Simulation summary

Fe9V7Sb8 (331) [#216] was studied in r²SCAN, where its surface energy equals 1.5 J/m².
Within r²SCAN+rVV10, Bi2Ba [#139] is found to have an energy of formation of -0.7 eV per atom.
Sc5Cu9Se12 [#6] was studied in r²SCAN+rVV10, where its density equals 5.76 g/cm³, its energy above competing phases equals 29 meV/atom and its cohesive energy equals 4.49 eV/atom.
Within r²SCAN, Sn2CuNa3Ge2 (110) [#59] (remark: may be polar) is found to have a surface energy of 0.3 J/m².
Measurements on AgTaO3 (R3c) find a volume of 12.10 Å³/atom (diffraction). AgTaO3 [R-3c] was studied in HSEsol, where its volume equals 12 Å³ per atom.
AuCu4Ca [#65] was studied in r²SCAN, where its calculated band gap equals 0.0 eV.
HfTiTa2Re4 [P4/mmm] was studied in r²SCAN, where its bulk modulus equals 262 GPa.
Al4AgNa2Ge2 [#139] (spin-orbit: if heavy) was studied in r²SCAN, where its resistivity at 300 K of a square wire 8 nm wide in r2SCAN, with any correction for spin-orbit coupling equals 34.8 μΩ cm.